With DFT-PBEsol, we obtain for cubic MnFe₂Al in F-43m, no. 216 (remark: not the ground state) an elastic stiffness coefficient c12 of 131.4 GPa, an elastic stiffness coefficient c44 of 129.5 GPa, a maximum atom-resolved spin moment of 2.554 μ_B, a Poisson's ratio ν_H in the Hill approximation of 0.348, a longitudinal sound velocity v_l (polycrystalline) of 5.359 km s⁻¹ and a v_t (polycrystal) of 2.590 km s⁻¹.
Calculations on CoIn in Pm-3m with vdW-DF-cx yield an elastic stiffness coefficient c12 of 131.7 GPa, an elastic stiffness coefficient c44 of 90.46 GPa, a maximum atom-resolved spin moment of 0.331 μ_B, a Poisson's ratio ν_H in the Hill approximation of 0.340, a longitudinal sound velocity v_l (polycrystalline) of 4.704 km s⁻¹ and a v_t (polycrystal) of 2.319 km s⁻¹.
In the lab, MnTe (F-43m) shows a C12 of 31 GPa (film, Brillouin light scattering) and a C44 of 14.7 GPa (film, Brillouin light scattering). In the lab, MnTe (NiAs type, P63/mmc) shows an ordered moment of 5 μB (for Mn). In the lab, MnTe (hexagonal, P63/mmc) shows a longitudinal speed of sound of 3.42 km/s (82 K, in 40 kOe magnetic field) and a transverse speed of sound of 1.83 km/s (81 K, in 40 kOe magnetic field). Calculations on cubic MnTe in F-43m, no. 216 with DFT (LDA) (remark: not the ground state) yield an elastic stiffness coefficient c12 of 28.24 GPa, an elastic stiffness coefficient c44 of 10.32 GPa, a maximum atom-resolved spin moment of 3.841 μ_B, a Poisson's ratio ν_H in the Hill approximation of 0.383, a longitudinal sound velocity v_l (polycrystalline) of 2.793 km s⁻¹ and a v_t (polycrystal) of 1.217 km s⁻¹.
Calculations on VCuZn2 in P4/mmm with DFT-PBEsol (remark: not the ground state) yield an elastic stiffness coefficient c12 of 107.6 GPa, an elastic stiffness coefficient c13 of 111.4 GPa, an elastic stiffness coefficient c33 of 162.0 GPa, an elastic stiffness coefficient c44 of 103.4 GPa, a maximum atom-resolved spin moment of 0.874 μ_B and a Poisson's ratio ν_H in the Hill approximation of 0.297.
When MnCoGe (hexagonal Ni2In-type, P63/mmc) is measured, the ordered moment is 2.4 μB (for Mn, NMR). With DFT-PBEsol, we obtain for MnCoGe in I4mm an elastic stiffness coefficient c12 of 112.3 GPa, an elastic stiffness coefficient c13 of 167.8 GPa, an elastic stiffness coefficient c33 of 234.1 GPa, an elastic stiffness coefficient c44 of 94.77 GPa, a maximum atom-resolved spin moment of 2.103 μ_B and a Poisson's ratio ν_H in the Hill approximation of 0.338.
With DFT-PBEsol, we obtain for trigonal RuNiAl in P3m1, no. 156 an elastic stiffness coefficient c12 of 135.6 GPa, an elastic stiffness coefficient c13 of 106.0 GPa, an elastic stiffness coefficient c33 of 370.2 GPa, an elastic stiffness coefficient c44 of 85.01 GPa, a Poisson's ratio ν_H in the Hill approximation of 0.284 and a longitudinal sound velocity v_l (polycrystalline) of 6.360 km s⁻¹.
Calculations on Mn3Pb in Pm-3m with DFT-PBEsol (remark: not the ground state) yield an elastic stiffness coefficient c12 of 98.03 GPa, an elastic stiffness coefficient c44 of 96.19 GPa, a maximum atom-resolved spin moment of 2.394 μ_B, a Poisson's ratio ν_H in the Hill approximation of 0.316, a longitudinal sound velocity v_l (polycrystalline) of 3.938 km s⁻¹ and a v_t (polycrystal) of 2.041 km s⁻¹.
Calculations on tetragonal FePd₂Ga in P4/mmm, no. 123 with DFT (LDA) yield an elastic stiffness coefficient c12 of 178.2 GPa, an elastic stiffness coefficient c13 of 170.0 GPa, an elastic stiffness coefficient c33 of 261.9 GPa, an elastic stiffness coefficient c44 of 75.97 GPa, a maximum atom-resolved spin moment of 2.772 μ_B and a μ_orb of the most magnetic element of 0.125 μ_B.
Calculations on CrAg3 in Pm-3m with DFT (r2SCAN) yield an elastic stiffness coefficient c12 of 86.04 GPa, an elastic stiffness coefficient c44 of 47.44 GPa, a maximum atom-resolved spin moment of 4.101 μ_B, a Poisson's ratio ν_H in the Hill approximation of 0.352, a longitudinal sound velocity v_l (polycrystalline) of 3.949 km s⁻¹ and a v_t (polycrystal) of 1.889 km s⁻¹.
Calculations on cubic RuNi₃ in Pm-3m, no. 221 (on the lattice of RuPd3) with DFT (r2SCAN) yield an elastic stiffness coefficient c12 of 34.70 GPa, an elastic stiffness coefficient c44 of 49.12 GPa, a maximum atom-resolved spin moment of 2.221 μ_B, a Poisson's ratio ν_H in the Hill approximation of 0.204, a longitudinal sound velocity v_l (polycrystalline) of 3.866 km s⁻¹ and a v_t (polycrystal) of 2.358 km s⁻¹.
Calculations on tetragonal MnPtCu₂ in P4/mmm, no. 123 with DFT-PBEsol yield an elastic stiffness coefficient c12 of 154.2 GPa, an elastic stiffness coefficient c13 of 149.2 GPa, an elastic stiffness coefficient c33 of 225.8 GPa, an elastic stiffness coefficient c44 of 106.2 GPa, a maximum atom-resolved spin moment of 3.807 μ_B and a μ_orb of the most magnetic element of 0.010 μ_B.
With DFT-PBEsol, we obtain for inverse Heusler Mn2CoSi in F-43m an elastic stiffness coefficient c12 of 209.2 GPa, an elastic stiffness coefficient c44 of 167.3 GPa, a maximum atom-resolved spin moment of 2.478 μ_B, a Poisson's ratio ν_H in the Hill approximation of 0.309, a longitudinal sound velocity v_l (polycrystalline) of 7.134 km s⁻¹ and a v_t (polycrystal) of 3.749 km s⁻¹.
Calculations on cubic CrCd₃ in Pm-3m, no. 221 with DFT (r2SCAN) (remark: not the ground state) yield an elastic stiffness coefficient c12 of 58.59 GPa, an elastic stiffness coefficient c44 of 33.31 GPa, a maximum atom-resolved spin moment of 3.998 μ_B, a Poisson's ratio ν_H in the Hill approximation of 0.344, a longitudinal sound velocity v_l (polycrystalline) of 3.508 km s⁻¹ and a v_t (polycrystal) of 1.711 km s⁻¹.
Calculations on trigonal Fe₂In in P-3m1, no. 164 with DFT (r2SCAN) yield an elastic stiffness coefficient c12 of 92.09 GPa, an elastic stiffness coefficient c13 of 67.42 GPa, an elastic stiffness coefficient c33 of 242.4 GPa, an elastic stiffness coefficient c44 of 57.00 GPa, a maximum atom-resolved spin moment of 2.747 μ_B and a Poisson's ratio ν_H in the Hill approximation of 0.315.
As measured, FePd3 (Pm-3m) has an ordered moment of 2.86 μB (for Fe, ordered alloy, neutron diffraction). Calculations on tetragonal FePd₃ in I4/mmm, no. 139 with DFT-PBEsol yield an elastic stiffness coefficient c12 of 175.6 GPa, an elastic stiffness coefficient c13 of 170.8 GPa, an elastic stiffness coefficient c33 of 263.6 GPa, an elastic stiffness coefficient c44 of 106.5 GPa, a maximum atom-resolved spin moment of 3.197 μ_B and a MAE per atom (> 0 for easy axis) of -0.081 meV atom⁻¹.
Calculations on tetragonal NbCo₂Pt in P4/mmm, no. 123 (on the lattice of VCo2Pt) with DFT (r2SCAN) yield an elastic stiffness coefficient c12 of 286.3 GPa, an elastic stiffness coefficient c13 of 221.7 GPa, an elastic stiffness coefficient c33 of 428.6 GPa, an elastic stiffness coefficient c44 of 199.3 GPa, a maximum atom-resolved spin moment of 0.726 μ_B and a Poisson's ratio ν_H in the Hill approximation of 0.277.